{"compound": "Ta3LiN4", "space_group": "No. 51", "method": "r2SCAN", "formation energy per atom [eV atom⁻¹]": -1.4}
{"compound": "RhMo4B4", "space_group": "No. 12", "method": "r2SCAN", "formation energy per atom [eV atom⁻¹]": -0.5}
{"compound": "YSr2PSe6", "space_group": "No. 4", "method": "r2SCAN", "formation energy per atom [eV atom⁻¹]": -1.5}
{"compound": "WIrYO6", "space_group": "No. 14", "system": "without spin polarization", "method": "r2SCAN", "formation energy per atom [eV atom⁻¹]": -2.3}
{"compound": "MgSi3", "space_group": "No. 11", "method": "r2SCAN", "formation energy per atom [eV atom⁻¹]": 0.0}
{"compound": "diiron trioxide (Fe2O3)", "space_group": "No. 36", "method": "HSE06", "formation energy per atom [eV atom⁻¹]": -1.7, "observed": "Fe2O3 (R-3c): formation enthalpy = -823.5 kJ/mol (298 K, Kubaschewski thermochemical tables)"}
{"compound": "InWCa3As5", "space_group": "No. 8", "method": "r2SCAN", "formation energy per atom [eV atom⁻¹]": -0.8}
{"compound": "Ni2MoSi2", "space_group": "No. 61", "method": "r2SCAN", "formation energy per atom [eV atom⁻¹]": -0.5}
{"compound": "IrBa3O6", "space_group": "No. 14", "method": "r2SCAN", "formation energy per atom [eV atom⁻¹]": -2.2}
{"compound": "Ca6NbO8", "space_group": "Fm-3m", "method": "r2SCAN", "formation energy per atom [eV atom⁻¹]": -3.1}
{"compound": "SnSrO2", "space_group": "No. 61", "method": "r²SCAN+rVV10", "formation energy per atom [eV atom⁻¹]": -2.3}
{"compound": "Al2CaF8", "space_group": "No. 12", "method": "r2SCAN", "formation energy per atom [eV atom⁻¹]": -3.9}
{"compound": "ramsdellite manganese(IV) oxide", "method": "r2SCAN", "formation energy per atom [eV atom⁻¹]": -2.0, "observed": "formation enthalpy = -520.1 kJ/mol (orthorhombic, 298 K)"}
{"compound": "Hf4S5", "space_group": "No. 8", "system": "without spin polarization", "method": "r²SCAN+rVV10", "formation energy per atom [eV atom⁻¹]": -1.8}
{"compound": "TiBaAs2", "space_group": "No. 119", "method": "r2SCAN", "formation energy per atom [eV atom⁻¹]": -1.0}
{"compound": "Cu3Mo", "space_group": "No. 123", "method": "r2SCAN", "formation energy per atom [eV atom⁻¹]": 0.1}
{"compound": "BaSr2O3", "space_group": "P-3m1", "method": "r2SCAN", "formation energy per atom [eV atom⁻¹]": -2.9}
{"compound": "V2YNaO6", "space_group": "No. 31", "method": "r2SCAN", "formation energy per atom [eV atom⁻¹]": -2.9}
{"compound": "α-nickel sulphide", "method": "r²SCAN+rVV10", "formation energy per atom [eV atom⁻¹]": -0.5, "observed": "formation enthalpy = -0.481 eV/atom (NiAs type, 298 K)"}
{"compound": "ZnCuMnP2", "space_group": "No. 14", "method": "r²SCAN+rVV10", "formation energy per atom [eV atom⁻¹]": -0.3}
{"compound": "Sr3NiO5", "space_group": "Pnma", "method": "r²SCAN+U", "formation energy per atom [eV atom⁻¹]": -2.3}
{"compound": "Ca5P3", "space_group": "No. 62", "method": "r²SCAN+rVV10", "formation energy per atom [eV atom⁻¹]": -1.3}
{"compound": "Bi2Ru", "space_group": "No. 58", "method": "r²SCAN+rVV10", "formation energy per atom [eV atom⁻¹]": 0.1}
{"compound": "RuIn2SbO8", "space_group": "No. 13", "method": "r2SCAN", "formation energy per atom [eV atom⁻¹]": -1.5}
{"compound": "zirconium(IV) oxide (ZrO2)", "space_group": "No. 137", "system": "without spin polarization", "method": "r²SCAN+rVV10", "formation energy per atom [eV atom⁻¹]": -3.8, "observed": "ZrO2 (phase not stated): formation enthalpy = -1100.6 kJ/mol (298 K)"}
{"compound": "Pd2CaBaO5", "space_group": "No. 36", "method": "r2SCAN", "formation energy per atom [eV atom⁻¹]": -1.8}
{"compound": "Ga2InGe3", "space_group": "No. 164", "method": "r2SCAN", "formation energy per atom [eV atom⁻¹]": 0.0}
{"compound": "Ag3RuS8", "space_group": "P2/m", "method": "optB86b-vdW", "formation energy per atom [eV atom⁻¹]": -0.2}
{"compound": "VRh", "space_group": "P4/mmm", "method": "r2SCAN", "formation energy per atom [eV atom⁻¹]": -0.4}
{"compound": "SnGaTi", "space_group": "No. 1", "method": "r2SCAN", "formation energy per atom [eV atom⁻¹]": -0.3}
{"compound": "CoCr2Sc", "space_group": "No. 129", "method": "r2SCAN", "formation energy per atom [eV atom⁻¹]": 0.0}
{"compound": "CoCuO2", "space_group": "No. 199", "method": "r²SCAN+U", "formation energy per atom [eV atom⁻¹]": -0.7}